Calculated properties

trigonal SnZr2WSe8 (P3m1, #156) was studied in LDA, where its density of states within about 0.4 eV of the Fermi energy equals 0.287 states/eV per atom.

Within MACE-MPA-0+D3(BJ) (machine-learned potential), tetragonal Si2CO2 (I-4m2, #119) (remark: doubtful: it relaxed to a cell whose proportions differ from the given one's by over 8%) is found to have a ΔHf of -1.65 eV per atom.

L12-ordered Au3Cu (ε_[001] = -1%, uniaxial) was studied in r2SCAN, where its V/N equals 16.1 Å3/atom. As measured, unstrained Au3Cu (Pm-3m) has a volume of 15.58 Å³/atom (diffraction).

VMoN2 (P3m1) was studied in SevenNet-l3i5 (machine-learned potential), where its ΔHf equals -0.76 eV per atom.

Mg4GeSnO8 (P2/m) was studied in HSE06, where its theoretical minimum direct band gap equals 4.905 eV.

rhombohedral Hf4ZrCN4 (R3m, #160) (ε_[1-100] = -1.2%, uniaxial) was studied in PBE, where its V/N equals 11.9 Å3/atom.

monoclinic Ag2Te (-1.5% equibiaxial strain in (010)) was studied in PBEsol, where its longest Ag–X distance (X = first-shell neighbor) equals 3.124 angstrom and its strain perpendicular to the (010) plane equals 1.815 %.

Within HSE06@PBE, orthorhombic Pb2OFCl (Cmme, #67) is found to have a theoretical bandgap of 3.59 eV.

Within GFN1-xTB (tight binding), alpha-Ti (P63/mmc, #194) is found to have a stiffness matrix element C44 of 46.85 GPa. Measurements on it find a C44 of 46.7 GPa (single crystal, 300 K).

Within PBE+D3(BJ), hexagonal NbSeTe (P-6m2, #187) (P-6m2 site ordering, fraction of unlike pairs = 5%) (remark: doubtful) is found to have a density of states within about 0.4 eV of the Fermi energy of 0.784 states/eV per atom.

Within LDA, tetragonal Hf2Ni (I4/mcm, #140) is found to have a density of states within about 0.2 eV of the Fermi energy of 0.972 states/eV per atom.

antifluorite Na2S (Fm-3m) was studied in PBE0@PBE, where its theoretical minimum direct band gap equals 4.085 eV.

Within rSCAN, cubic perovskite CaHfO3 (Pm-3m, #221) (remark: doubtful) is found to have a harmonic average of the effective mass of holes over crystal directions of 1.283 m_e.

Within PBEsol, inverse Heusler Mn2CoGe (F-43m) (+1% uniaxial strain along [001]) (remark: doubtful) is found to have a net spin moment of 0.75 μ_B/atom. Experiment gives unstrained Mn2CoGe (F-43m) a saturation moment per atom of 0.7475 μB (polycrystal, 5 K, SQUID).

rhombohedral ScIn2GaO6 (R3, #146) (-3.6% equibiaxial strain in (0001)) was studied in PBE, where its unit-cell parameter a equals 5.192 angstrom, its lattice parameter c equals 14.92 angstrom, its density ρ equals 6.298 g/cm3, its average distance from each atom to its closest neighbor equals 2.015 angstrom, its minimum first-shell distance around Sc equals 2.032 angstrom and its longest Sc–X distance (X = first-shell neighbor) equals 2.168 angstrom.

Within PBEsol, Nb4CN3 (Pmm2) (at 6 GPa) is found to have a density of states within about 0.2 eV of the Fermi energy of 0.380 states/eV per atom.

A two-dimensional (2D) nanosheet of TaSe2 (strained -2% along both in-plane axes) was studied in PBEsol, where its work function equals 5.36 eV.

Within MACE-MPA-0 (machine-learned potential), cubic LaGeAlTiO6 (F-43m, #216) (remark: without LO-TO splitting) is found to have a top zone-centre optical mode of 798 1/cm.

Within GFN1-xTB (tight binding), trigonal WSSe (P-3m1, #164) (ε_[1-100] = +1.2%, uniaxial) is found to have a strain energy of 1.456 meV/atom and a uniaxial tensile stress (negative in compression) of 2.140 GPa.

monoclinic GePb4C (Cm, #8) was studied in PBEsol, where its density ρ equals 8.835 g/cm3, its average distance from each atom to its closest neighbor equals 2.372 angstrom, its unit-cell parameter a equals 14.26 angstrom, its unit-cell edge length b equals 3.525 angstrom, its lattice parameter c equals 8.223 angstrom and its angle between the a and c axes of the conventional cell equals 123.8 °.

orthorhombic Fe2SeS (Pmc21, #26) was studied in PBEsol (remark: doubtful), where its density of states within about 0.2 eV of the Fermi energy equals 0.546 states/eV per atom.

semi-Heusler MnCuSb (with the lattice vectors of MnPtSb) was studied in optB86b-vdW, where its density of states within about 0.2 eV of the Fermi energy equals 0.508 states/eV per atom, its mean magnitude of the group velocity on the Fermi surface equals 5.351 10⁵ m/s, its spin polarization ratio near the Fermi energy equals -27.48 % and its largest single-site spin moment (m_max) equals 3.987 Bohr magnetons. Measurements on unstrained MnCuSb (cubic, F-43m) find an ordered moment of 3.9 μB (for Mn, 4.2 K).

Within LDA, monoclinic Mn2IrCo (C2/m, #12) (at 5 GPa) (remark: not the ground state) is found to have a theoretical bandgap of 0.00 eV.

hexagonal NbMoNi6 (P-6m2, #187) was studied in MACE-MPA-0 (machine-learned potential) (remark: without LO-TO splitting), where its top zone-centre optical mode equals 236 1/cm.

Within PBEsol+SOC, tetragonal BaTe3 (P-421m, #113) (ε_[100] = +1.2%, uniaxial) is found to have a theoretical bandgap of 0.60 eV.

rhombohedral K4InTaCl12 (R-3m, #166) was studied in PBE, where its theoretical bandgap equals 1.62 eV.

tetragonal SnS (P4/nmm, #129) was studied in rev-vdW-DF2 (remark: doubtful), where its lowest optical-branch frequency at the BZ center (negative for an imaginary mode) equals 62.90 1/cm.

Within PET-MAD-S 1.6 (machine-learned potential), monoclinic Sn2Ge3SiN8 (Pm, #6) (-1% equibiaxial strain in (001)) is found to have a strain energy of 2.508 meV/atom and an average in-plane stress (tensile positive) of -2.998 GPa.

AlB5P6 (P-6m2) was studied in GFN1-xTB (tight binding), where its lowest optical-branch frequency at the BZ center (negative for an imaginary mode) equals -467.7 1/cm.

Within LAK, tetragonal BaPbHf2O6 (P4/mmm, #123) is found to have a V/N of 14.5 Å3/atom.

tetragonal MoO2 (ε_[110] = -3%, uniaxial) was studied in PBE, where its strain averaged over the two transverse directions equals 0.536 %.

cubic GeFe2O4 (Fd-3m, #227) (ε_[111] = -0.8%, uniaxial) was studied in CHGNet 0.3.0 (machine-learned potential), where its strain energy equals 0.250 meV/atom and its uniaxial tensile stress (negative in compression) equals -0.840 GPa.